Computed values

Crystal & Symmetry & Case & experiment & Method & Remark & Volume per atom [Å3/atom] \\
\hline
M'-type lutetium tantalate & - & - & volume = 11.92 Å³/atom (diffraction) & GGA-PBEsol & - & 11.8 \\
hexagonal TiSiC2 & P63mc & uniaxial strain ε = +0.75% along [11-20] & - & r²SCAN & - & 11.8 \\
monoclinic C22H18N2O2S4 & P21/c & at 2 GPa & C22H18N2O2S4 (P21/c) at ambient pressure: volume = 11.51 Å³/atom (298 K, diffraction) & PET-OMAD-S+D3(BJ) (machine-learned potential) & doubtful: it relaxed to a cell whose proportions differ from the given one's by over 8% & 9.2 \\
stannite CZGSe & - & +1% (100) biaxial strain & unstrained Cu2ZnGeSe4 (I-42m): volume = 21.73 Å³/atom (diffraction) & r²SCAN & - & 21.9 \\
trigonal Ta2GeSeTe & P3m1 & - & - & rev-vdW-DF2 & - & 22.3 \\
monoclinic Mo5CrN6 & C2/m & - & - & r²SCAN & - & 9.9 \\
rhombohedral Fe6Co & R-3m & at 4.5 GPa & - & MEAM (force field) & - & 11.4 \\
orthorhombic MnCo2B4 & Immm & - & - & GGA-PBEsol & - & 7.5 \\
monoclinic Cd6S3SeTe2 & Cm & - & - & GGA-PBEsol & - & 28.3 \\
trigonal Sr3Ag2Zn2P4 & P-3m1 & -1.2% (10-10) biaxial strain & - & r²SCAN & - & 21.9 \\
CoCrH6 & R-3 & - & - & GGA-PBEsol & - & 5.8 \\
Nb2MoWSe8 & Pm & - & - & r²SCAN+D3(BJ) & - & 21.1 \\
monoclinic ordered Sn0.45Ge0.15Si0.4 & C2 & uniaxial strain ε = +2% along [001] & - & GGA-PBEsol & - & 26.8 \\
Hf2CN & C2/m & at 4.5 GPa & - & PET-OMat-S (machine-learned potential) & - & 11.9 \\
AlB4N5 & I-4m2 & -1% biaxial strain in the (100) plane & - & GFN1-xTB (tight binding) & - & 6.8 \\
tetragonal TiMn2Fe5 & I4/mmm & at 5 GPa & - & r²SCAN & doubtful: it relaxed to a cell whose proportions differ from the given one's by over 8% & 12.6 \\
Nb6Pd7 & R-3m & - & - & r²SCAN+rVV10 & - & 16.2 \\
tetragonal FeGa3 (iron trigallide) & P42/mnm & - & volume = 16.07 Å³/atom (diffraction) & GGA-PBEsol & - & 15.6 \\
cubic Co3Ge & Fm-3m & - & - & MACE-MPA-0 (machine-learned potential) & - & 11.5 \\
tetragonal ScZn4As2 & P42/mnm & - & - & GGA-PBEsol & - & 17.4 \\
Ta6FeBi2 & P-62m & - & - & GGA-PBEsol & - & 18.4 \\
monoclinic La2ScGaO6 & C2/m & - & - & r²SCAN & - & 12.5 \\
tetragonal ordered Cs0.5Rb0.5MgSb0.75As0.25 & I4mm & - & - & GGA-PBEsol & - & 33.2 \\
orthorhombic C14H9I & Pnma & at 6 GPa & C14H9I (Pnma) at ambient pressure: volume = 11.48 Å³/atom (293 K, diffraction) & r²SCAN+D3(BJ) & - & 9.0 \\